We ran MACE-MPA-0+D3(BJ) (machine-learned potential) on tetragonal ordered Hf₀.₅Ti₀.₅O₂ (space group I4₁md, #109) and found that its excess enthalpy over a mechanical mixture of P42/mnm TiO₂ and P42/mnm HfO₂ is 24.68 meV atom⁻¹. We ran rev-vdW-DF2 on monoclinic As₃Br₂ClMn₂P₂ (space group Cm, #8) and found that its magnetic moment is 0.87 μB/atom. We ran r2SCAN on a (11-20)-oriented rhombohedral ordered Ba₀.₅Sr₀.₅O surface (space group R-3m, #166) (9.6 Å film) and found that its valence band maximum below the vacuum level is 2.88 eV. When HfTiZr2O8 (space group P-1) is calculated with LDA, the V/N is 11.8 Å³ per atom. We ran r2SCAN on tetragonal AlF₈ScTl₂ (space group I4/mmm, #139) and found that its V/N is 15.7 Å³ per atom. We ran PBEsol on orthorhombic Mg₂Na₄SSe₃ (space group Fmm2, #42) (remark: doubtful) and found that its mh* (harmonic average over directions) is 1.001 m0. We ran PBEsol on a neutral missing nitrogen atom (site 1 of 2) in trigonal Ba₃N₄O₉Si₆ (space group P3, #143) (44-atom cell) and found that its M_tot per cell is 1 Bohr magnetons and its largest atomic spin magnetic moment is 0.093 Bohr magnetons. We ran r2SCAN on Ge2CSi7 (space group P1) and found that its unit-cell parameter a is 3.710 angstrom, its length of lattice vector b is 5.247 angstrom, its lattice parameter c is 9.892 angstrom, its theoretical density is 3.226 g/cm3, its mean nearest-neighbor separation is 2.189 angstrom and its C–neighbour distance averaged over the 4 closest atoms is 2.018 angstrom. When hexagonal AlAsBN (space group P-6m2, #187) is calculated with PBE+D3(BJ), the unit-cell parameter a is 3.249 angstrom, the lattice parameter c is 6.528 angstrom, the theoretical density is 3.525 g/cm3, the mean nearest-neighbor separation is 1.876 angstrom and the As–neighbour distance averaged over the 3 closest atoms is 1.876 angstrom. When an aluminum atom occupying a nickel lattice site (next to 12 Ni) in cubic CuNi₇ (space group Fm-3m, #225) (1 in 28) is calculated with PBEsol, the N(E) within ~0.4 eV of EF is 1.395 states/eV per atom, the near-EF spin polarization is -48.58 % and the largest atomic spin magnetic moment is 0.518 Bohr magnetons. When the (001) surface of cotunnite-type ZrO2 (space group Pnma) (9.7 Å film) is calculated with PBE0@PBE, the calculated lowest direct bandgap is 6.212 eV. When bulk ZrO2 (monoclinic, P21/c) is measured, the smallest direct gap is 5.3 eV (electron energy loss spectroscopy). When rhombohedral Al₂LaO₆Y (space group R32, #155) is calculated with PBE (remark: doubtful: the cell and its end members may not have kept one structure), the excess enthalpy over a mechanical mixture of R-3c LaAlO₃ and R-3c YAlO₃ is 14.74 meV atom⁻¹. When the (100) surface of Ge5C (space group I-4m2) (7.5 Å film, hydrogen-capped) is calculated with PBE, the work function Φ is 3.84 eV. When neutral interstitial lithium in triclinic Al₃Na₇O₈ (space group P-1, #2) (36-atom cell, from the pure elements) is calculated with PBEsol, the formation energy E_f is 0.94 eV. We ran PBE on a neutral missing indium atom (site 2 of 2) in monoclinic In₃N₇Sc₄ (space group C2/m, #12) (42-atom cell) (remark: doubtful: the moment doesn't fit the electron count, so bands are partly filled on this k-mesh) and found that its calculated maximum bandgap in the neighbourhood of the Fermi energy is 0.377 eV and its calculated electronic gap between occupied and empty levels is 0.000 eV. We ran SevenNet-l3i5 (machine-learned potential) on neutral interstitial carbon in L12 Co₃W (32-atom cell, from the pure elements) and found that its formation energy E_f is 0.68 eV. We ran PET-OMat-S (machine-learned potential) on YSc2In2N5 (space group I4mm) and found that its isotropic shear modulus μ (Hill approximation) is 104.0 GPa, its VRH Young's modulus is 257.5 GPa, its single-crystal elastic constant C11 is 320.4 GPa, its single-crystal elastic constant C12 is 59.50 GPa, its single-crystal elastic constant C13 is 114.0 GPa and its single-crystal elastic constant C33 is 257.3 GPa. We ran PBEsol on monoclinic AlCo (space group C2/m, #12) and found that its unit-cell parameter a is 8.809 angstrom, its length of lattice vector b is 2.724 angstrom and its lattice parameter c is 4.098 angstrom. When rhombohedral GaInO₃ (space group R3c, #161) is calculated with SCAN (remark: doubtful: it includes the strain energy of another functional's geometry), the excess enthalpy over a mechanical mixture of R-3c In₂O₃ and R-3c Ga₂O₃ is 23.96 meV atom⁻¹. We ran r2SCAN on tetragonal Au₃Pd (space group I4/mmm, #139) and found that its N(E) within ~0.4 eV of EF is 0.297 states/eV per atom. We ran PBEsol on orthorhombic Al₅As₄InSb₂ (space group C222, #21) and found that its average electron effective mass is 0.11 m0. When a neutral oxygen interstitial in rutile O₂Sn (space group P4₂/mnm, #136) (24-atom cell, Sn-rich) is calculated with PET-OMAD-S (machine-learned potential), the formation energy E_f is 4.88 eV. When neutral antisite titanium on the cobalt sublattice (6-fold site) in cubic Co₇Ge₆Ti₄ (space group Im-3m, #229) (34-atom cell) is calculated with LDA, the mean outward displacement of first-shell atoms from the defect site is 0.075 angstrom and the largest displacement of a host atom is 0.080 angstrom. We ran PET-OMAD-S (machine-learned potential) on triclinic ordered Sn₀.₂₅Ge₀.₁₂₅Si₀.₆₂₅ (space group P1, #1) and found that its bulk elastic modulus is 68 GPa.